First-principles data

In experiments on unstrained AuCuSn2 (P-3m1), a = 4.26, c = 5.269 Å (single crystal, X-ray diffraction). With GGA-PBEsol, we obtain for AuCuSn2 (#164) (-3% uniaxial strain along [0001]) a lattice constant a of 4.263 Å, a lattice constant c of 5.092 Å, a density of 10.32 g/cm³, a mean distance to the nearest neighbour of 2.635 Å, a shortest distance from Sn to its first shell of neighbours of 2.724 Å and a longest distance from Sn to its first shell of neighbours of 2.821 Å.
With r²SCAN, we obtain for HfTiNb2Si4 (Pm) (-0.75% biaxial strain in the (100) plane) a lattice constant a of 5.100 Å, a lattice constant b of 3.689 Å, a lattice constant c of 6.542 Å, a density of 7.077 g/cm³, a mean distance to the nearest neighbour of 2.501 Å and a shortest distance from Nb to its first shell of neighbours of 2.596 Å.
Calculations on Cd5HgS3Se3 (#8) (+3% biaxial strain in the (001) plane) with GGA-PBEsol yield a lattice constant a of 16.06 Å, a lattice constant b of 4.353 Å, a lattice constant c of 9.691 Å, a density of 5.589 g/cm³, a mean distance to the nearest neighbour of 2.575 Å and a shortest distance from Se to its first shell of neighbours of 2.629 Å.
With GGA-PBEsol, we obtain for Ca3Ag3AsP2 (#174) a lattice constant a of 6.989 Å, a lattice constant c of 4.178 Å, a density of 5.456 g/cm³ and a mean distance to the nearest neighbour of 2.737 Å.
When BaPdF4 (I4/mcm) is measured, a = 6.12, c = 10.981 Å (KBrF4 type) and the density is 5.17 g/cm³ (KBrF4 type, pycnometry). With GGA-PBE, we obtain for BaPdF4 (#140) a lattice constant a of 6.275 Å, a lattice constant c of 11.04 Å, a density of 4.888 g/cm³ and a mean distance to the nearest neighbour of 2.125 Å.
With GGA-PBEsol, we obtain for La2NiMnS6 (#225) a lattice constant a of 9.031 Å, a density of 5.264 g/cm³, a mean distance to the nearest neighbour of 2.433 Å, a shortest distance from Ni to its first shell of neighbours of 2.239 Å and a longest distance from Ni to its first shell of neighbours of 2.239 Å.
Experiment gives K2SnBr6 (phase not stated) a density of 3.783 g/cm³. Calculations on K2SnBr6 (#128) with r²SCAN yield a lattice constant a of 7.355 Å, a lattice constant c of 11.06 Å, a density of 3.754 g/cm³ and a mean distance to the nearest neighbour of 2.808 Å.
With GGA-PBEsol, we obtain for Ag3CuCo2Sn2 (#38) a lattice constant a of 4.503 Å, a lattice constant b of 5.704 Å, a lattice constant c of 9.731 Å, a density of 9.864 g/cm³, a mean distance to the nearest neighbour of 2.642 Å and a shortest distance from Co to its first shell of neighbours of 2.412 Å.